{"formula": "Mn₃PtN", "sg": "R3̄m, no. 166", "case": "under biaxial strain of +2% in the (101̄0) plane", "observed": "unstrained Mn3PtN (Pm-3m): volume = 12.53 Å³/atom (diffraction)", "xc": "DFT (PBEsol)", "volume per atom [Å^3/atom]": 11.1}
{"formula": "HfSiC₂", "sg": "Cm, no. 8", "xc": "PET-OMAD-S (machine-learned potential)", "volume per atom [Å^3/atom]": 12.7}
{"formula": "L12 TaIr₃", "observed": "volume = 14.67 Å³/atom (diffraction)", "xc": "RPBE", "volume per atom [Å^3/atom]": 15.3}
{"formula": "ordered GaAs₀.₂₅Sb₀.₇₅", "sg": "Pmm2, no. 25", "xc": "MACE-MPA-0 (machine-learned potential)", "volume per atom [Å^3/atom]": 28.3}
{"formula": "ordered InP₀.₅As₀.₅", "sg": "R3m, no. 160", "xc": "rSCAN", "volume per atom [Å^3/atom]": 26.9}
{"formula": "tetragonal barium titanate", "sg": "P4mm, no. 99", "case": "under biaxial strain of -3% in the (100) plane", "observed": "unstrained BaTiO3 (P4mm): volume = 12.85 Å³/atom (diffraction)", "xc": "SevenNet-0 (machine-learned potential)", "volume per atom [Å^3/atom]": 13.1}
{"formula": "zinc-blende Sn₀.₅Ge₀.₅", "case": "at p = 1.5 GPa", "xc": "GFN1-xTB (tight binding)", "volume per atom [Å^3/atom]": 27.7}
{"formula": "wurtzite HgSe", "sg": "P63mc", "observed": "HgSe (F-43m): volume = 28.15 Å³/atom (diffraction)", "xc": "MACE-MPA-0 (machine-learned potential)", "volume per atom [Å^3/atom]": 31.1}
{"formula": "Sr₂TiNbO₆", "sg": "P4/mmm, no. 123", "case": "under biaxial strain of +0.8% in the (100) plane", "xc": "PET-MAD-S 1.6 (machine-learned potential)", "volume per atom [Å^3/atom]": 12.7}
{"formula": "palladium", "case": "under biaxial strain of -2% in the (001) plane", "observed": "unstrained Pd (Fm-3m): volume = 14.75 Å³/atom (diffraction)", "xc": "DFT (PBEsol)", "volume per atom [Å^3/atom]": 14.4}
{"formula": "In₂AlAs₂Sb", "sg": "Imm2, no. 44", "case": "ε_[001] = +1%, uniaxial", "xc": "PBE+D3", "volume per atom [Å^3/atom]": 29.0}
{"formula": "tetragonal lead titanate", "observed": "volume = 12.68 Å³/atom (298 K, diffraction)", "xc": "revPBE+U", "volume per atom [Å^3/atom]": 14.9}
{"formula": "Sr2CaMoO6", "sg": "Fm-3m", "case": "at 2 GPa", "observed": "Sr2CaMoO6 (P21/c) at ambient pressure: volume = 13.79 Å³/atom (diffraction)", "xc": "MACE-MPA-0 (machine-learned potential)", "volume per atom [Å^3/atom]": 14.2}
{"formula": "TaSi₅C₆", "sg": "P3m1, no. 156", "xc": "r2SCAN meta-GGA", "volume per atom [Å^3/atom]": 11.0}
{"formula": "TaNbBi2", "sg": "Imm2", "xc": "DFT-LDA", "volume per atom [Å^3/atom]": 22.2}
{"formula": "La₂PbHfO₆", "sg": "P4/mmm, no. 123", "xc": "r2SCAN meta-GGA", "remark": "doubtful", "volume per atom [Å^3/atom]": 15.3}
{"formula": "MoB", "sg": "I41/amd", "case": "+1% biaxial strain in the (100) plane", "observed": "unstrained MoB (I41/amd): volume = 10.23 Å³/atom (diffraction)", "xc": "r2SCAN meta-GGA", "volume per atom [Å^3/atom]": 10.5}
{"formula": "Ge3Hf3N8", "sg": "R3", "xc": "DFT (PBE)", "volume per atom [Å^3/atom]": 13.6}
{"formula": "Zr₃Nb₂O₁₀", "sg": "C2/m, no. 12", "xc": "r2SCAN meta-GGA", "volume per atom [Å^3/atom]": 10.7}
{"formula": "SrNbSbS6", "sg": "P312", "case": "+1.5% uniaxial strain along [0001]", "xc": "DFT (PBEsol)", "volume per atom [Å^3/atom]": 25.0}
{"formula": "In₂GaAs₃", "sg": "I4̄m2, no. 119", "xc": "DFT (PBEsol)", "volume per atom [Å^3/atom]": 26.3}
{"formula": "ordered NiSn₀.₇₅Si₀.₂₅", "sg": "Pm, no. 6", "case": "under biaxial strain of -1.5% in the (010) plane", "xc": "DFT (PBEsol)", "volume per atom [Å^3/atom]": 15.1}
{"formula": "Ti₂TaNbB₈", "sg": "Pmmm, no. 47", "xc": "DFT (PBEsol)", "volume per atom [Å^3/atom]": 8.7}
{"formula": "HfTi₂TaSi₈", "sg": "Pm, no. 6", "case": "at p = 2 GPa", "xc": "DFT (PBEsol)", "volume per atom [Å^3/atom]": 14.4}
{"formula": "vacancy-ordered double perovskite cesium hafnium chloride", "case": "under biaxial strain of +1.5% in the (110) plane", "xc": "PET-OMat-S+D3(BJ) (machine-learned potential)", "volume per atom [Å^3/atom]": 32.0}
{"formula": "2H-silver", "case": "under biaxial strain of -2.4% in the (0001) plane", "observed": "unstrained Ag (P63/mmc): volume = 17.81 Å³/atom (diffraction)", "xc": "EAM (force field)", "volume per atom [Å^3/atom]": 16.6}
{"formula": "Ba₂ZrTiO₆", "sg": "P4/mmm, no. 123", "case": "under biaxial strain of +3% in the (110) plane", "xc": "rigid-ion Morse (force field)", "volume per atom [Å^3/atom]": 14.3}
{"formula": "FeCo2Ni3", "sg": "P2/m", "xc": "EAM (force field)", "volume per atom [Å^3/atom]": 11.1}
{"formula": "CoRh2O4", "sg": "Fd-3m", "case": "-2% biaxial strain in the (001) plane", "xc": "DFT (PBEsol)", "volume per atom [Å^3/atom]": 10.5}
{"formula": "Mo₃RuNi₂Si₃", "sg": "P3m1, no. 156", "case": "under biaxial strain of +0.5% in the (0001) plane", "xc": "SevenNet-l3i5 (machine-learned potential)", "volume per atom [Å^3/atom]": 15.0}
{"formula": "LaIrGe₃", "sg": "I4mm, no. 107", "case": "under biaxial strain of +2% in the (001) plane", "xc": "r2SCAN meta-GGA", "volume per atom [Å^3/atom]": 20.4}
{"formula": "ordered Ga₀.₇₅Al₀.₂₅N", "sg": "R3̄m, no. 166", "case": "under biaxial strain of +0.75% in the (0001) plane", "xc": "GFN1-xTB (tight binding)", "volume per atom [Å^3/atom]": 11.0}